As measured, GdAlO3 (Pnma) has a volume of 10.38 Å³/atom (295 K, diffraction). Within MACE-MPA-0 (machine-learned potential), monoclinic GdAlO3 (gadolinium orthoaluminate) [#12] is found to have an atomic volume of 13 Å³/atom.